Simulation summary

## tetragonal ScCuS₂ in I-42d, No. 122
LAK results
calculated band gap Eg: 1.38 eV
experimental value: ScCuS2 (P3m1): band gap = 2.05 eV (powder, diffuse reflection spectroscopy)

## tetragonal Ru₃Nb₂La in P4/mmm, No. 123
vdW-DF3-opt2 results
density of states N(E) averaged over approximately EF ± 0.2 eV: 0.688 states/eV per atom

## Hf2V3Mn in R-3m
DFT-r2SCAN results
mass density: 10.07 g/cc
nearest-neighbor distance averaged over all atoms: 2.603 angstrom
cell parameter a: 5.238 angstrom
unit-cell parameter c: 11.75 angstrom
average distance from the Hf site to its 16 nearest neighbors: 3.020 angstrom

## orthorhombic NiRbH in Cmcm, No. 63
PBEsol+SOC results
density of states N(E) averaged over approximately EF ± 0.2 eV: 0.387 states/eV per atom
maximum site-projected spin moment: 0.147 μB
largest orbital moment magnitude on any atom: 0.020 μB

## Ba2CoGe in Cm
BEEF-vdW results
remark: doubtful
maximum site-projected spin moment: 0.592 μB

## monoclinic SrGe₂Cl₆ in C2/m, No. 12
r2SCAN+rVV10 results
average distance from the Cl site to its 3 nearest neighbors: 2.792 angstrom

## monoclinic Sc₃AsS₂Se₄ in Cm, No. 8, +1.5% uniaxial deformation along [010]
MACE-MPA-0+D3(BJ) (machine-learned potential) results
lowest q = 0 optical phonon frequency ν_opt (minus sign if imaginary): 67.41 cm⁻¹

## orthorhombic Bi₂BaO₄ in Cmcm, No. 63
MACE-MPA-0 (machine-learned potential) results
enthalpy of formation: -1.76 eV/atom

## WMoRu3Ag3 in Amm2
DFT-PBEsol results
volume per atom: 15.0 A^3/atom

## tetragonal Cu₂HfZr₃ in P4/mmm, No. 123
DFT-PBEsol results
lowest q = 0 optical phonon frequency ν_opt (minus sign if imaginary): 69.66 cm⁻¹

## Ni3CuPt2 in C2/m
DFT-PBEsol results
net magnetic moment μ: 0.40 μ_B/atom

## Mg5Zn2O7 in I4/mmm
DFT-PBEsol results
Debye temperature from elastic constants: 760.0 K

## Ta2AlB in P63/mmc
HISS+SOC results
density of states N(E) averaged over approximately EF ± 0.2 eV: 0.195 states/eV per atom

## MgIn2GeN4 in I-42m, on the lattice of MgIn2SnN4
DFT-HSE06 results
calculated Eg (direct): 1.520 eV

## MgZn2F6 in P-31m, at 12 GPa
DFT-r2SCAN results
remark: without LO-TO splitting
highest-frequency Γ mode without LO–TO splitting: 552 cm⁻¹

## tetragonal CoMnS₂ in P-4m2, No. 115
r2SCAN+rVV10 results
density of states N(E) averaged over approximately EF ± 0.2 eV: 0.582 states/eV per atom
average Fermi velocity: 2.413 10⁵ m/s

## Cd3HgS4 in Amm2
mTASK results
calculated band gap Eg: 1.97 eV

## rhombohedral SnHfCd₂O₆ in R3, No. 146
MACE-MPA-0 (machine-learned potential) results
volume per atom: 12.9 A^3/atom

## HgSe in R3m
DFT-r2SCAN results
remark: without LO-TO splitting
highest-frequency Γ mode without LO–TO splitting: 175 cm⁻¹
experimental value: HgSe (F-43m): highest zone-centre phonon = 132 cm⁻¹ (far-infrared reflectivity)

## cubic PdAuYLa in F-43m, No. 216
rVV10 results
enthalpy of formation: -0.81 eV/atom

## trigonal Mo₂C in P-3m1, No. 164
PET-MAD-S 1.6 (machine-learned potential) results
volume per atom: 12.6 A^3/atom

## orthorhombic TiHf₃CN₃ in Pmmm, No. 47
DFT-r2SCAN results
B0: 276 GPa

## Y2PtN2 in I4/mmm
OFR2 results
density of states N(E) averaged over approximately EF ± 0.2 eV: 0.116 states/eV per atom

## monoclinic Bi₆S₂Se₂Te₅ in C2/m, No. 12
vdW-DF-cx results
calculated band gap Eg: 0.48 eV

## TiSn2Se6 in P-31m, on the lattice of TiSn2S6
HSE06+D3(BJ) results
remark: without LO-TO splitting
highest-frequency Γ mode without LO–TO splitting: 321 cm⁻¹

## rhombohedral In₂AlLaO₆ in R-3, No. 148
SevenNet-l3i5 (machine-learned potential) results
remark: without LO-TO splitting
highest-frequency Γ mode without LO–TO splitting: 577 cm⁻¹

## rhombohedral Na₂RbAs in R-3m, No. 166
DFT-HSE06 results
calculated band gap Eg: 0.53 eV

## tetragonal InV₂HfC in P4/mmm, No. 123
PBEsol+DMFT results
maximum long-time d-shell magnetic moment in the paramagnetic phase: 0.447 μB
highest instantaneous on-site magnetic moment of the d electrons: 1.911 μB
mass enhancement factor: 1.393

## tetragonal Sc₂PN in P4/mmm, No. 123, pressure: 3 GPa
DFT-HSE06 results
density of states N(E) averaged over approximately EF ± 0.2 eV: 0.039 states/eV per atom

## CdHg3STe3 in R3m
DFT-r2SCAN results
enthalpy of formation: -0.29 eV/atom

## Pd2Cu in P63/mmc
r2SCAN-L results
density of states N(E) averaged over approximately EF ± 0.2 eV: 1.095 states/eV per atom

## trigonal Sn₃As₂S₆ in P-3, No. 147
TM results
volume per atom: 24.6 A^3/atom